First-principles data

| Compound | Space group | Case | Method | Remark | Result | experiment |
|---|---|---|---|---|---|---|
| tetragonal Pd5AgP(111) | P4/mmm | - | r2SCAN | - | work function Φ 4.9 eV | - |
| tetragonal Tl4SnTe3 | I4/mcm | - | r²SCAN+rVV10 | - | mass per unit volume 8.63 g/cc; energy above the lowest-energy combination of other phases 5 meV atom⁻¹; atomisation energy per atom 2.88 eV atom⁻¹ | density 8.6 g/cm³ (tetragonal, directly measured) |
| monoclinic Hg3SeS2 | C2 | - | r²SCAN+rVV10 | - | compression modulus 25 GPa | - |
| tetragonal Sc3Si2 | P4/mbm | - | r²SCAN+rVV10 | - | compression modulus 97 GPa | - |
| Sc9Al3O2 | P-3m1 | - | r2SCAN | - | mass per unit volume 3.36 g/cc; energy above the lowest-energy combination of other phases 18 meV atom⁻¹; atomisation energy per atom 4.95 eV atom⁻¹; N(E_F) 0.62 per eV per atom | - |
| Ca4MgO5 | I4 | - | r²SCAN+rVV10 | - | computed band gap 4.5 eV | - |
| monoclinic Sc2Zr2N3 | C2/m | compare: mixture | BEEF-vdW against the same mixture relaxed again | - | BEEF-vdW decomposition energy ΔE_d (compound minus competing-phase mixture) 62 meV atom⁻¹ | - |
| monoclinic Hg3O(AsO4) | P21/c | - | r2SCAN | - | formation enthalpy -0.8 eV atom⁻¹ | - |
| CeOsPN | P4/nmm | - | r2SCAN | - | formation enthalpy -1.2 eV atom⁻¹ | - |
| tetragonal Ag2PdF4 | I4/mmm | - | r2SCAN | - | total magnetic moment per atom 0.0 μB/atom | - |
| orthorhombic CaLu2O4 | Cmcm | - | r2SCAN | - | mean atomic volume 13 A^3/atom | CaLu2O4 (Pnma): volume 13.29 Å³/atom (diffraction) |
| V2Mo13 | P-1 | (032) surface | r2SCAN | - | work function Φ 4.5 eV | - |
| tetragonal AgCuHgSnTe4(213) | I-4 | - | r²SCAN+rVV10 | - | surface energy γ 0.5 J/m2 | - |
| monoclinic Li2In2GeSe6(11-1) | Cc | - | r2SCAN | - | surface energy γ 0.4 J/m2 | - |
| triclinic La12Sn5Se28(011) | P1 | - | r²SCAN+rVV10 | - | surface energy γ 0.7 J/m2 | - |
| trigonal SrZn2N2 | P-3m1 | neutral N vacancy (V_N) | r2SCAN | unsure | change in total cell magnetization due to one vacancy 0.00 μB | - |
| LaSnO | P4/nmm | - | HSE06+D3 | - | mean atomic volume 22 A^3/atom | - |
| tetragonal MgCdS2 | I-42d | - | r²SCAN+rVV10 | - | mass per unit volume 3.52 g/cc; energy above the lowest-energy combination of other phases 29 meV atom⁻¹; atomisation energy per atom 3.54 eV atom⁻¹ | - |
| triclinic Bi7Ta3O18 | P1 | - | DD-r²SCANH with spin-orbit coupling | - | offset of the lowest direct gap above the band gap computed with DD-r²SCANH 0.16 eV | - |
| trigonal K2SeO3(01-11) | P-3 | - | r²SCAN+rVV10 | - | surface energy γ 0.4 J/m2 | - |
| orthorhombic Er2Au(010) | Pnma | - | r2SCAN | - | work function Φ 3.4 eV | - |
| monoclinic Ta2NiAs | P21/m | - | r2SCAN | - | modulus of rigidity (G) 101 GPa; Young's modulus (Y) 264 GPa | - |
| α-Ti | P63/mmc | - | r2SCAN | - | compression modulus 117 GPa | bulk modulus 106.4 GPa (300 K) |
| Cu16Zn8TiSi7S32 | Cm | no spin | r²SCANh | - | formation enthalpy -0.8 eV atom⁻¹ | - |
| orthorhombic HfZr2N | Cmc21 | interstitial B atom (B_i) | r2SCAN | - | binding energy E_b of one inserted B atom 0.84 eV; excess volume of the cell with one added B atom over the pristine cell 7.3 Å^3; difference in total cell magnetic moment (with minus without one interstitial B atom) 0.00 μB | - |
| tetragonal Cu2InBSe4 | I-42m | - | HSE06 | - | computed smallest direct gap 0.82 eV; computed band gap with SOC 0.74 eV | - |
| Cs3ScV2O8 | P-3m1 | (01-11) surface | r²SCAN+rVV10 | a learned potential puts a cut that couldn't be used 0.10 J/m² lower | semilocal EA 1.73 eV; E_vac − E_VBM (semilocal DFT) 5.27 eV | - |
| hexagonal CsNdO2 | P63/mmc | - | HSEsol | 4f levels left out | computed smallest direct gap 4.23 eV; computed band gap with SOC 4.10 eV | - |
| LiNbO3-type lithium metatantalate | - | - | a search for hops corrected in HSE06 (with a learned potential, which alone relaxed some or all structures) | here with no correction for the supercell's size | copper interstitial migration energy along the most favorable pathway (HSE06) 0.989 eV | - |
| triclinic YAu3(NO2)4(NO3)16(11-1) | P-1 | - | r²SCAN+rVV10 | may be polar | surface energy γ 0.3 J/m2 | - |
| triclinic Na4MnO4(011) | P-1 | - | r2SCAN | on (011), next to Na and O | r2SCAN activation energy for dissociation of adsorbed H2 0.27 eV; H2 dissociation barrier starting from the gas-phase molecule at the r2SCAN level 0.139 eV; E_FS(H2 dissociation, adjacent fragments, r²SCAN) 0.05 eV; E_TS(H2 dissociation, r²SCAN) 0.14 eV | - |
| hexagonal CeNi4Zn(30-31) | P-6m2 | - | r2SCAN | - | surface energy γ 1.7 J/m2 | - |